Calculated properties

1. ordered GaAs0.75P0.25 (P-43m): DFT (PBE) ρ 4.830 g/cm^3, nearest-neighbor distance averaged over all atoms 2.438 angstrom, lattice parameter a 5.686 angstrom, ⟨d_NN⟩ (As site, 4-fold coordination) 2.478 angstrom
2. rock-salt PbTe (Fm-3m): DFT (PBE) ρ 7.867 g/cm^3, nearest-neighbor distance averaged over all atoms 3.281 angstrom, lattice parameter a 6.563 angstrom, ⟨d_NN⟩ (Pb site, 6-fold coordination) 3.281 angstrom; vs measured: density = 8.2 g/cm³ (rock salt, 300 K), a = 6.452 Å (cubic, 298 K)
3. KAgO (potassium silver oxide) (R3m): DFT (PBE) ρ 4.399 g/cm^3, nearest-neighbor distance averaged over all atoms 2.481 angstrom, lattice parameter a 4.067 angstrom, lattice parameter c 51.54 angstrom; vs measured: KAgO (tetragonal, I-4): density = 4.04 g/cm³ (X-ray density)
4. LaPIn2O6 (P-3m1): DFT (PBEsol) ρ 5.844 g/cm^3, nearest-neighbor distance averaged over all atoms 2.153 angstrom, lattice parameter a 3.646 angstrom, lattice parameter c 12.23 angstrom, ⟨d_NN⟩ (P site, 6-fold coordination) 2.239 angstrom
5. As5Ga2In4N (C2): DFT (PBEsol) ρ 5.755 g/cm^3, nearest-neighbor distance averaged over all atoms 2.369 angstrom, lattice parameter a 5.752 angstrom, unit-cell parameter b 17.22 angstrom, lattice parameter c 5.752 angstrom, interaxial angle β in the conventional cell 90.35 °
6. NaCl-type MgSe, -0.75% uniaxial strain along [110]: DFT (PBE) ρ 4.122 g/cm^3, nearest-neighbor distance averaged over all atoms 2.746 angstrom, shortest bond length from Se to its first coordination sphere 2.746 angstrom, distance from selenium to the furthest atom in its first coordination sphere 2.759 angstrom, average strain perpendicular to the loading direction 0.166 %; vs measured: unstrained MgSe (rock salt, Fm-3m): density = 4.21 g/cm³
7. ordered Sn0.5Si0.5O2 (F-43m): DFT (r2SCAN) ρ 2.620 g/cm^3, nearest-neighbor distance averaged over all atoms 1.658 angstrom, lattice parameter a 8.115 angstrom, ⟨d_NN⟩ (Sn site, 4-fold coordination) 1.905 angstrom
8. B31 NiSi: DFT (PBEsol) ρ 6.102 g/cm^3, nearest-neighbor distance averaged over all atoms 2.265 angstrom, lattice parameter a 5.117 angstrom, unit-cell parameter b 3.353 angstrom, lattice parameter c 5.506 angstrom, ⟨d_NN⟩ (Ni site, 10-fold coordination) 2.460 angstrom; vs measured: density = 5.86 g/cm³ (B31 (MnP type)), a = 5.178, b = 3.331 Å (orthorhombic Pnma, Pnma setting, powder XRD, on the paper's own axes)
9. LiSnS3 (lithium tin sulfide) (P4mm): DFT (PBEsol) ρ 3.114 g/cm^3, nearest-neighbor distance averaged over all atoms 2.480 angstrom, lattice parameter a 4.331 angstrom, lattice parameter c 6.307 angstrom, first-shell ⟨d⟩ at the S site 2.660 angstrom
10. AlB2-type B2Lu (P6/mmm): DFT (PBEsol) ρ 9.999 g/cm^3, nearest-neighbor distance averaged over all atoms 2.104 angstrom, lattice parameter a 3.213 angstrom, lattice parameter c 3.651 angstrom, ⟨d_NN⟩ (Lu site, 12-fold coordination) 2.603 angstrom; vs measured: density = 9.76 g/cm³ (hexagonal), a = 3.244 Å (AlB2 type)
11. Mn3TlTe3 (manganese thallium telluride) (P63/m): DFT (PBEsol) ρ 8.160 g/cm^3, nearest-neighbor distance averaged over all atoms 2.630 angstrom, lattice parameter a 9.211 angstrom, lattice parameter c 4.165 angstrom, ⟨d_NN⟩ (Mn site, 10-fold coordination) 2.531 angstrom
12. MnO6Sr2Te (I4/m): DFT (PBEsol) (remark: not the ground state) ρ 5.894 g/cm^3, nearest-neighbor distance averaged over all atoms 2.095 angstrom, lattice parameter a 5.612 angstrom, lattice parameter c 8.118 angstrom, ⟨d_NN⟩ (Mn site, 6-fold coordination) 2.091 angstrom
13. PbHfO3 (Pnma): DFT (PBEsol) ρ 10.56 g/cm^3, nearest-neighbor distance averaged over all atoms 2.171 angstrom, lattice parameter a 5.782 angstrom, unit-cell parameter b 8.164 angstrom, lattice parameter c 5.778 angstrom, minimum Pb–neighbor distance d_min 2.550 angstrom
14. LuBiSc2O6 (lutetium bismuth scandium oxide) (P4/mmm): DFT (PBEsol) ρ 7.430 g/cm^3, nearest-neighbor distance averaged over all atoms 2.148 angstrom, lattice parameter a 3.991 angstrom, lattice parameter c 7.997 angstrom, ⟨d_NN⟩ (Sc site, 6-fold coordination) 1.998 angstrom
15. PtNi3Si8 (platinum nickel silicide) (P4/mmm): DFT (PBE) ρ 5.802 g/cm^3, nearest-neighbor distance averaged over all atoms 2.379 angstrom, lattice parameter a 3.906 angstrom, lattice parameter c 11.18 angstrom, ⟨d_NN⟩ (Pt site, 8-fold coordination) 2.502 angstrom
16. CaSrTi2O6 (calcium strontium titanium oxide) (Amm2): DFT (PBEsol) ρ 4.551 g/cm^3, nearest-neighbor distance averaged over all atoms 2.005 angstrom, lattice parameter a 7.705 angstrom, unit-cell parameter b 5.474 angstrom, lattice parameter c 5.527 angstrom, ⟨d_NN⟩ (Ca site, 12-fold coordination) 2.739 angstrom